Computed values

compound & space group & system & method & remark & result & experiment \\
\hline
Sn$_{2}$S$_{3}$Se & #156 & - & r2SCAN+D3(BJ) & - & unit-cell parameter a 3.700 Å; c 24.09 Å & - \\
In$_{3}$AlO$_{6}$(11$\bar{2}$0) surface & #187 & 5.1 Å thin film & DFT-HSE06 & - & conduction band minimum below the vacuum level 4.20 eV & - \\
Rb$_{2}$CaCl$_{2}$I$_{2}$(100) surface & #139 & 10.6 Å thin film & HSEsol & doubtful: it includes the strain energy of another functional's geometry & γ$_{surf}$ 0.19 J/m^2 & - \\
GdRu$_{2}$B$_{2}$ & #70 & - & DFT-r2SCAN & - & electronic density of states near the Fermi level (within about 0.2 eV) 0.344 states/eV per atom; electron spin polarization in an energy window around E$_{F}$ 6.89 %; maximum spin magnetic moment on a single atom 6.808 Bohr magnetons & - \\
La$_{2}$Zr$_{2}$GeO$_{9}$ & #12 & - & DFT-HSE06 & - & calculated width of the largest electronic gap close to E$_{F}$ 5.553 eV; calculated E$_{gap}$ (HOMO-LUMO) 5.553 eV & - \\
Ti$_{3}$MoRu$_{2}$ & #123 & Ag incorporated on the Ru sublattice, substituted fraction x = 1/8 & r2SCAN+rVV10 & - & electronic density of states near the Fermi level (within about 0.4 eV) 0.652 states/eV per atom & - \\
LaRhAsO & P4/nmm & Si substituting for As, 1 in 8 & DFT-HSE06 & - & electronic density of states near the Fermi level (within about 0.4 eV) 0.299 states/eV per atom & - \\
stannite Cu$_{2}$CdSnS$_{4}$ & #121 & - & DFT-HSE06 & - & calculated E$_{gap}$ (HOMO-LUMO) 1.110 eV & - \\
RhCo7 & Fm-3m & Mn substituting for Rh, 1 in 4 & PET-OMat-S (machine-learned potential) & - & ΔE$_{sub}$ 0.06 eV & - \\
MgPtPdAg & #47 & neutral Pt on the Ag site, vs. pure elements, 32 atoms/cell & DFT-HSE06 & doubtful: it includes the strain energy of another functional's geometry & formation enthalpy -0.24 eV & - \\
Ca$_{2}$CuFeO$_{3}$S & - & thin film exposing the (100) face, t ≈ 8 Å, outermost Fe atoms replaced with Al & optPBE-vdW & - & work function Φ 3.97 eV & - \\
CsCl-type RhIn & #221 & - & r2SCAN+rVV10 & - & electronic density of states near the Fermi level (within about 0.4 eV) 0.488 states/eV per atom & - \\
TaNb$_{5}$Co$_{4}$Cu$_{2}$ & #139 & - & BEEF-vdW & doubtful: it includes the strain energy of another functional's geometry & formation energy from the elements 0.01 eV per atom & - \\
Ca$_{2}$ScBiO$_{6}$ & #14 & Sb incorporated on the Bi sublattice, substituted fraction x = 1/4 & DFT-PBEsol & - & ΔE$_{sub}$ -2.46 eV & - \\
InGa4P5 & I-4 & - & WC & - & calculated width of the largest electronic gap close to E$_{F}$ 1.451 eV; calculated E$_{gap}$ (HOMO-LUMO) 1.451 eV & - \\
chalcopyrite CuAlS$_{2}$ & - & vanadium incorporated on the Cu sublattice, substituted fraction x = 1/10 & DFT (LDA) & doubtful: it includes the strain energy of another functional's geometry & ΔE$_{sub}$ 1.81 eV & - \\
Zr$_{2}$MoSi$_{6}$(001) surface & #21 & 6.7 Å thin film & HISS+SOC & - & work function Φ 3.37 eV & - \\
YInO$_{3}$ & #185 & Te incorporated on the In sublattice, substituted fraction x = 1/6 & DFT-PBEsol & doubtful & calculated width of the largest electronic gap close to E$_{F}$ 0.997 eV & undoped YInO3 (P63cm): band gap = 3.8 eV (powder, diffuse reflectance edge) \\
Co$_{2}$CuSn$_{4}$(10$\bar{1}$1) surface & #166 & 7.0 Å thin film & MACE-MPA-0 (machine-learned potential) & - & γ$_{surf}$ 0.86 J/m^2 & - \\
Ga$_{3}$Al$_{2}$P$_{3}$Sb$_{2}$ & #44 & - & DFT-HSE06 & - & calculated smallest valence-to-conduction band gap at the same k-point 0.980 eV & - \\
Cs$_{2}$PtBi$_{2}$ & #63 & - & vdW-DF-C09 & - & conduction-band effective mass 0.25 m_e & - \\
Mn$_{2}$PtPd & #47 & - & PBEsol+SOC & not the ground state & magnetic moment per atom 2.18 Bohr magnetons per atom & - \\
InAl$_{3}$P$_{3}$As & #160 & neutral In vacancy, vs. pure elements, 32 atoms/cell & DFT-HSE06 & doubtful: it includes the strain energy of another functional's geometry & formation enthalpy 4.65 eV & - \\
KF & Pm-3m & (110) surface, 6.7 Å film & HLE17 & - & VBM depth below vacuum 7.07 eV & KF (Fm-3m): ionisation energy = 10.44 eV (photoelectric threshold) \\
Co$_{2}$CuAl$_{2}$ & #166 & neutral Cu vacancy, vs. pure elements, 35 atoms/cell & SOGGA11 & doubtful: it includes the strain energy of another functional's geometry & formation enthalpy 1.20 eV & - \\
PbCd$_{2}$Se$_{3}$(010) surface & #15 & 6.2 Å thin film & DFT-HSE06 & - & conduction band minimum below the vacuum level 3.83 eV & - \\
AuAg2Sn & I-4m2 & - & DFT-r2SCAN & - & electronic density of states near the Fermi level (within about 0.2 eV) 0.209 states/eV per atom; Fermi velocity averaged over the Fermi surface 10.70 10⁵ m/s & - \\
AgZn3GaS5 & P1 & Tl substituting for Zn (site 4 of 6), 1 in 12 & DFT-PBEsol & doubtful: the moment doesn't fit the electron count, so bands are partly filled on this k-mesh & calculated width of the largest electronic gap close to E$_{F}$ 0.745 eV; calculated E$_{gap}$ (HOMO-LUMO) 0.000 eV & - \\
InAlPSb & #156 & - & DFT-r2SCAN & - & cell volume per atom 27.4 Å3/atom & - \\
Hf$_{2}$ZrTiSe$_{8}$ & #1 & Cl incorporated on the Se sublattice (site 4 of 8), substituted fraction x = 1/16 & DFT-r2SCAN & - & calculated E$_{gap}$ (HOMO-LUMO) 0.000 eV & - \\
RbMgSb(100) surface & #129 & 7.3 Å thin film & PET-OMAD-S (machine-learned potential) & - & γ$_{surf}$ 0.44 J/m^2 & - \\
NdPtIn & #189 & - & DFT-HSE06 & - & calculated electronic band gap 0.00 eV & - \\